Calculated properties

With PET-OMat-S (machine-learned potential), we obtain for tetragonal AuCu$_{2}$Zn [I$\bar{4}$m2, #119] a bulk modulus B of 125 GPa.
With PBEsol, we obtain for monoclinic BiSbGeO$_{5}$ [Cm, #8] (uniaxial strain ε = +1.6% along [001]) an energy difference ΔE with respect to the unstrained lattice of 1.179 meV per atom and a σ$_{uniaxial}$ (tensile > 0) of 1.644 GPa.
With PET-OMAD-S (machine-learned potential), we obtain for tetragonal CsZnAs [P4/nmm, #129] a polycrystalline shear modulus in the Voigt-Reuss-Hill approximation of 19.99 GPa, a VRH Young's modulus of 47.65 GPa, an elastic modulus C$_{11}$ of 55.70 GPa, an elastic modulus C$_{12}$ of 13.97 GPa, an elastic modulus C$_{13}$ of 16.49 GPa and an elastic modulus C$_{33}$ of 32.56 GPa.
With HSE06, we obtain for orthorhombic K$_{2}$Ca$_{2}$IBr$_{5}$ [Amm2, #38] an average distance d$_{avg}$ from I to the 2 nearest atoms of 3.131 Å.
With HSE06+D3, we obtain for trigonal Al$_{4}$SeS$_{3}$Cl$_{4}$ [P3m1, #156] a mean atomic volume of 24.6 Å³ per atom.
Calculations on triclinic Si$_{2}$Sb$_{2}$Te$_{3}$Se$_{3}$ [P1, #1] with MACE-MPA-0+D3(BJ) (machine-learned potential) yield an E$_{form}$ of -0.21 eV/atom.
Calculations on rhombohedral Ta$_{2}$Co$_{3}$Cu [R$\bar{3}$m, #166] (+2.25% shear, axes [0001] and [1$\bar{1}$00]) with HSE06 yield a lowest q = 0 optical phonon frequency ν$_{opt}$ (minus sign if imaginary) of -52.82 cm-1.
Calculations on ZrPtSe2Te2 [C2/m] with r²SCAN+rVV10 yield an electronic DOS in a window of about ±0.4 eV centered on the Fermi energy of 0.212 states/eV per atom and a highest Γ-point phonon frequency of the simulation cell of 235.7 cm-1.
With r2SCAN, we obtain for In2Al3As2Sb3 [R3m] (-3% biaxial strain in the (0001) plane) (remark: without LO-TO splitting) a highest Γ-point phonon frequency of 370 cm-1.
With PET-OMat-S (machine-learned potential), we obtain for cubic HfFe$_{5}$ [F$\bar{4}$3m, #216] (at 2.5 GPa) a lowest q = 0 optical phonon frequency ν$_{opt}$ (minus sign if imaginary) of 152.9 cm-1.
Calculations on rhombohedral BaAu$_{3}$ [R$\bar{3}$m, #166] with HSEsol yield an electronic DOS in a window of about ±0.2 eV centered on the Fermi energy of 0.248 states/eV per atom.
With r2SCAN, we obtain for rhombohedral ordered In$_{0.2}$Al$_{0.8}$N [R$\bar{3}$m, #166] a unit-cell parameter a of 2.941 Å, a c-axis length of 36.41 Å, a mass per unit volume of 5.346 g/cm3, a mean NN distance of 2.064 Å, a minimum first-shell coordination distance d$_{min}$ of In of 2.252 Å and a maximum first-shell In–neighbour separation r$_{max}$ of 2.252 Å.
Calculations on tetragonal TaVNi$_{2}$Al$_{2}$ [P$\bar{4}$m2, #115] with LDA yield an elastic modulus C$_{44}$ of 80.05 GPa, a Poisson's ratio (Voigt–Reuss–Hill average) of 0.288, a polycrystalline longitudinal sound velocity of 6.091 km s⁻¹, an aggregate shear-wave velocity V$_{S}$ of 3.325 km s⁻¹ and an elastic Debye temperature θ$_{D}$ of 453.4 K.
Calculations on tetragonal HfTiN$_{2}$O [I4mm, #107] ((110) plane strained biaxially by +0.8%) with BLYP+U yield a lowest q = 0 optical phonon frequency ν$_{opt}$ (minus sign if imaginary) of 171.0 cm-1, a one-third of the trace of the high-frequency dielectric tensor of 6.481 and an orientationally averaged refractive index in the long-wavelength limit of 2.546.
Calculations on tetragonal Nb$_{5}$Cu [P4/mmm, #123] with HSE12s yield a theoretical E$_{gap}$ of 0.00 eV.
With G0W0+BSE, we obtain for RbK2ReO4 [I-4] (at 5 GPa) a binding energy of the lowest Q = 0 exciton of 2.678 eV and an E$_{opt}$ (first bright exciton) of 4.323 eV.
With rVV10, we obtain for B2 MnPd [Pm$\bar{3}$m, #221] (+3.6% shear, axes [110] and [001]) (remark: not the ground state) an electronic DOS in a window of about ±0.2 eV centered on the Fermi energy of 0.604 states/eV per atom, an electron spin polarization in an energy window around E$_{F}$ of -55.19 %, a largest single-site spin moment (m$_{max}$) of 3.891 μB, an energy difference ΔE with respect to the unstrained lattice of 4.974 meV per atom and a shear stress of 2.818 GPa. Experiment gives unstrained MnPd (CuAuI type, P4/mmm) an ordered moment of 4.4 μB (for Mn, 298 K, neutron diffraction).
Calculations on orthorhombic ordered HgSe$_{0.25}$Te$_{0.75}$ [Amm2, #38] with Stillinger-Weber (force field) (remark: without LO-TO splitting) yield a highest Γ-point phonon frequency of 200 cm-1.
With WC, we obtain for hexagonal Pt$_{2}$B [P6$_{3}$/mmc, #194] (remark: doubtful: it includes the strain energy of another functional's geometry) an energy relative to the Pnnm phase of 57.92 meV per atom.
Calculations on RuB [Immm] with PBEsol yield an electron-phonon resistivity at 300 K of 6.3 micro-ohm cm.
With GW (G₀W₀@HSE06), we obtain for rhombohedral magnesium metagermanate [R32, #155] (lattice fixed to that of MgSiO$_{3}$) a theoretical E$_{gap}$ of 7.51 eV. When unstrained MgGeO3 (Pbca) is measured, the optical gap is 5.68 eV (polycrystal, 295 K, diffuse reflectance).
Calculations on rhombohedral BaPbTe$_{2}$ [R$\bar{3}$m, #166] with LDA yield a lowest q = 0 optical phonon frequency ν$_{opt}$ (minus sign if imaginary) of 49.53 cm-1.
With HSE06+D3(BJ), we obtain for trigonal Hf$_{4}$TiS$_{6}$Se$_{4}$ [P3m1, #156] a theoretical E$_{gap}$ of 0.86 eV.
With r2SCAN, we obtain for LaScGe2O7 [C2] a mean atomic volume of 13.7 Å³ per atom.